Calculated properties

We ran revTPSS on TiSn3S4Se4 (C2/m) (+3% biaxial strain in the (010) plane) and found that its electronic density of states near the Fermi level (within about 0.4 eV) is 0.258 states/eV per atom.
We ran GFN1-xTB (tight binding) on PbSiGe₆ (Amm2, orthorhombic) ([010] axis strained uniaxially by +0.8%) and found that its calculated E_gap is 0.00 eV.
We ran PBE+D3(BJ) on FeZnAsCl (Cm, monoclinic) (remark: doubtful) and found that its electronic density of states near the Fermi level (within about 0.4 eV) is 0.721 states/eV per atom.
When half-Heusler MgNiBi (F-43m) (at 3 GPa) is calculated with GGA-PBE, the average volume per atom is 19.8 Å³/atom.
When NaLiCrO₄ (Cmcm, orthorhombic) ([001]–[100] shear strain: +6.75%) is calculated with GGA-PBEsol, the calculated E_gap is 2.60 eV.
When lonsdaleite Si (+1% (101̄0) biaxial strain) is calculated with GGA-PBEsol, the E_strained − E_unstrained is 2.609 meV per atom and the average in-plane stress (σxx + σyy)/2 (tensile > 0) is 2.068 GPa.
When Mn₆SnGeC₂ (P4/mmm, tetragonal) is calculated with revPBE, the net magnetization is 0.73 μB per atom. When MnSn0.166667Ge0.166667C0.333333 (alloy, Pm-3m) is measured, the saturation moment per atom is 0.144 μB (1.8 K, isothermal magnetization M(H)).
When cubic CdSe (F4̄3m, cubic) (+1.5% (111) biaxial strain) is calculated with PBEsol0, the calculated E_gap is 1.67 eV. When unstrained CdSe (sphalerite, F-43m) is measured, the band gap is 1.7 eV (300 K, direct).
We ran PBE+U on Ba2ZrTiO6 (Fm-3m) (remark: doubtful: it includes the strain energy of another functional's geometry) and found that its energy relative to the P4mm phase is -5.30 meV per atom.
We ran GGA-PBE on Sn3SiGe2 (Imm2) (remark: doubtful) and found that its electronic density of states near the Fermi level (within about 0.2 eV) is 0.104 states/eV per atom.
We ran GGA-PBE on La2Ag4TlCd (P4/mmm) (+1.8% shear strain between [001] and [110]) and found that its electronic density of states near the Fermi level (within about 0.2 eV) is 0.709 states/eV per atom, its E_strained − E_unstrained is 0.395 meV per atom and its stress in shear is 0.260 GPa.
We ran GGA-PBE on Mg₂Ir₅NiC₂ (P4/mbm, tetragonal) and found that its net magnetization is 0.00 μB per atom.
We ran GGA-PBE on CaPdCl₆ (R3̄, rhombohedral) (remark: without LO-TO splitting) and found that its maximum zone-center phonon frequency (no LO-TO splitting) is 305 cm^-1.
When HfZrSi₂O₈ (Amm2, orthorhombic) is calculated with r²SCAN, the electron effective mass is 0.41 mₑ.
When NbMoRu₂ (P4/mmm, tetragonal) ((100)-plane biaxial strain: +1.5%, cell clamped out of plane) is calculated with GGA-PBEsol, the wavenumber of the lowest-lying optical phonon at the Brillouin zone centre (negative if imaginary) is 108.0 cm^-1.
We ran LAK on AlSbP2Br2 (P2/m) (at 2 GPa) and found that its calculated E_gap is 0.00 eV.